DFT results

Tl4HgTe3 (I4/mcm) was studied in r2SCAN+rVV10, where its V/N equals 31 Å³ per atom.
Within r2SCAN+rVV10, NaGeI3 (Cmc21) is found to have a V/N of 34 Å³ per atom.
Within r²SCAN, Ga3Zn2Sc (P4mm) is found to have a V/N of 16 Å³ per atom.
Within optB86b-vdW, ZrCl (P-3m1) is found to have a V/N of 22 Å³ per atom. In experiments on ZrCl (R-3m), the volume is 22.37 Å³/atom (diffraction).
La2Mg3Zn (P63/mmc) was studied in r²SCAN, where its V/N equals 26 Å³ per atom.
IrRhP (Pnma) was studied in r²SCAN, where its V/N equals 14 Å³ per atom.
Within rev-vdW-DF2, LiHgO (C2/m) is found to have a V/N of 18 Å³ per atom.
Ga2SbSeBr (Pmn21) was studied in HSE06, where its V/N equals 32 Å³ per atom.
RaLiF3 (P63/mmc) was studied in r2SCAN+rVV10, where its V/N equals 13 Å³ per atom.
Rh7Sc5Pr4O24 (P-1) was studied in r²SCAN, where its V/N equals 11 Å³ per atom.
KSbP2S6 (Pc) was studied in r²SCAN, where its V/N equals 26 Å³ per atom. In the lab, KSbP2S6 (P21) shows a volume of 24.63 Å³/atom (293 K, diffraction).
SnAs2Te4 (R-3m) was studied in r²SCAN, where its V/N equals 30 Å³ per atom.
Within r2SCAN+rVV10, LiAs2O3I (P321) is found to have a V/N of 19 Å³ per atom.
AlRbSi2O6 (C2221) was studied in LDA, where its V/N equals 15 Å³ per atom.
Within r2SCAN+rVV10, MgLi2H4 (Cmmm) is found to have a V/N of 10 Å³ per atom.
Within optB86b-vdW, TaNbSe2Cl2 (P3m1) is found to have a V/N of 21 Å³ per atom.